DFT results

Calculations on LiCoF₄ (space group P2₁/c, no. 14) (uniaxially strained by -2% along [100]) with DFT-PBE (remark: not the ground state) yield a largest single-site spin moment (m_max) of 3.115 Bohr magnetons, a strain-induced change in total energy of 1.067 meV atom⁻¹ and a σ_uniaxial (tensile > 0) of -1.190 GPa. Experimentally, LiCoF4 (P21/c) has an ordered moment of 3.62 μB (for Co, at 2 K, by neutron diffraction, on a powder). Calculations on MnCl₂ (space group R3̄m, no. 166) (cell parameters taken from CoCl₂) with DFT-HSE06 yield a largest single-site spin moment (m_max) of 4.475 Bohr magnetons. With DFT-r2SCAN, we obtain for BaSrCoF₆ (space group Aea2, no. 41) a largest single-site spin moment (m_max) of 2.750 Bohr magnetons. With LDA+U, we obtain for CuGe₂Pb₃O₆ (space group P4mm, no. 99) a largest single-site spin moment (m_max) of 0.137 Bohr magnetons. Calculations on Ba2RuSnO6 (space group P4/mmm) with DFT-HSE06 yield a largest single-site spin moment (m_max) of 1.449 Bohr magnetons. Calculations on MnNiV2O6 (space group P-1) with PBE+U yield a largest single-site spin moment (m_max) of 4.590 Bohr magnetons. With DFT-r2SCAN, we obtain for Mn₃P₄O₆F₆ (space group I4̄3m, no. 217) a largest single-site spin moment (m_max) of 4.600 Bohr magnetons. With DFT-r2SCAN, we obtain for V₉FeO₁₅F₅ (space group Amm2, no. 38) a largest single-site spin moment (m_max) of 4.090 Bohr magnetons. Calculations on rhombohedral BiFeO₃ (space group R3c, no. 161) (uniaxially strained by +1.6% along [0001]) with DFT-r2SCAN (remark: not the ground state) yield a largest single-site spin moment (m_max) of 3.927 Bohr magnetons. Experiment gives unstrained BiFeO3 (rhombohedrally distorted perovskite, R3c) an ordered moment of 4.11 μB (single crystal, for Fe). With DFT-r2SCAN, we obtain for GdZnTl (space group P6₃/mmc, no. 194) a largest single-site spin moment (m_max) of 7.270 Bohr magnetons. With DFT-PBE, we obtain for V₃Mn₃GeSi₂ (space group Ima2, no. 46) a largest single-site spin moment (m_max) of 1.790 Bohr magnetons. With DFT-r2SCAN, we obtain for Ba₃Sr₂Mn₅O₁₄ (space group P3̄m1, no. 164) a largest single-site spin moment (m_max) of 3.370 Bohr magnetons. With HSE03, we obtain for a 2D slab of VCl₃ (remark: not the ground state) a largest single-site spin moment (m_max) of 1.878 Bohr magnetons. With DFT-PBEsol, we obtain for BaMnSb₂ (space group I4/mmm, no. 139) ((001)-plane biaxial strain: +2%) a largest single-site spin moment (m_max) of 3.662 Bohr magnetons, a strain-induced change in total energy of 5.602 meV atom⁻¹ and a direction-averaged in-plane stress σip (positive for tension) of 1.538 GPa. Experiment gives BaMnSb2 (I4/mmm) an ordered moment of 3.95 μB (for Mn, at 4 K, by neutron diffraction, on a single crystal). Calculations on VAsO₅ (space group P2₁/c, no. 14) with PBE+U yield a largest single-site spin moment (m_max) of 0.000 Bohr magnetons. With DFT-r2SCAN, we obtain for Na₂Ti₃VO₉ (space group C2/m, no. 12) a largest single-site spin moment (m_max) of 0.980 Bohr magnetons. Calculations on 2H-BaMnO₃ (space group P6₃/mmc, no. 194) (ferromagnetic (0001) sheets with alternating magnetization) with WC yield a largest single-site spin moment (m_max) of 2.371 Bohr magnetons. In the lab, BaMnO3 (P63/mmc) shows an ordered moment of 1.31 μB (for Mn, 1.7 K, neutron powder diffraction). With PBE+U, we obtain for BaNi₂Al₂O₇ (space group P1̄, no. 2) a largest single-site spin moment (m_max) of 2.070 Bohr magnetons. With DFT-HSE06, we obtain for a 2D slab of CoO₂ (in-plane uniaxial ε = +3.2%, ⊥ shortest lattice translation) a largest single-site spin moment (m_max) of 1.119 Bohr magnetons. Calculations on Y2Mn2O7 (space group Fd-3m) (spins ferromagnetic) with DFT-r2SCAN yield a largest single-site spin moment (m_max) of 2.893 Bohr magnetons. Calculations on Ni₂HfMnO₆ (space group R3, no. 146) (cell parameters taken from Ni₂HfTiO₆) with RPBE yield a largest single-site spin moment (m_max) of 2.898 Bohr magnetons. Calculations on Ni₃SO₆ (space group R3, no. 146) (+1.5% equibiaxial strain in (0001), other strain components zero) with DFT-HSE06 (remark: not the ground state) yield a largest single-site spin moment (m_max) of 1.713 Bohr magnetons. With DFT-r2SCAN, we obtain for Ca₂Mg₂Fe₆O₁₃ (space group Pm, no. 6) a largest single-site spin moment (m_max) of 4.050 Bohr magnetons. With PBE+U, we obtain for Ni3Bi2PtO8 (space group P-1) a largest single-site spin moment (m_max) of 1.760 Bohr magnetons.